Computed values

Formula	Space group	System	Functional	Remark	Result	experiment
cubic antiperovskite La₃AlN	-	-	DFT (r2SCAN)	-	volume 26.5 Å³ per atom	-
LaSc3As4	Pm-3m	-	DFT (LDA)	-	bulk modulus 87 GPa	-
InGaNAs	R3m, #160	-	DFT (LDA)	doubtful: it includes the strain energy of another functional's geometry	formation energy 0.11 eV per atom	-
ordered Ge₀.₅Si₀.₅O₂	Cmmm, #65	-	DFT (PBEsol)	-	bulk modulus 263 GPa	-
KSnP	P6₃mc, #186	-	DFT (LDA)	-	elastic constant C13 19.03 GPa; elastic constant C33 51.26 GPa; elastic constant C44 20.13 GPa; Poisson's ratio (Hill average) 0.240; longitudinal speed of sound in a polycrystal 4.129 km/s; transverse speed of sound in a polycrystal 2.414 km/s	-
cubic Li₂S	-	-	DFT (PBE)	-	Poisson's ratio (Hill average) 0.183; longitudinal speed of sound in a polycrystal 7.194 km/s; transverse speed of sound in a polycrystal 4.483 km/s; elastic Debye temperature 589.5 K	-
D022 TaGa₃	-	-	vdW-DF2	doubtful: it includes the strain energy of another functional's geometry	formation energy 0.25 eV per atom	-
WHfSi	I4mm, #107	-	AM05	-	volume 16.4 Å³ per atom	-
CsCl-type CuSc	-	-	DFT (PBEsol)	-	volume 16.5 Å³ per atom	volume 17.26 Å³/atom (diffraction)
Cu3Au-type PdCu₃	-	(001) plane strained biaxially by -0.8%	DFT (r2SCAN)	doubtful	mean Fermi velocity 7.358 10⁵ m/s	-
Hf₂ZrC₃	P3̄m1, #164	-	DFT (PBEsol)	-	bulk modulus 248 GPa	-
ScInAlN₃	P3m1, #156	ε_[0001] = +3%, uniaxial	PET-OMat-S (machine-learned potential)	-	lowest optical phonon at the zone centre (negative if imaginary) 109.5 cm⁻¹	-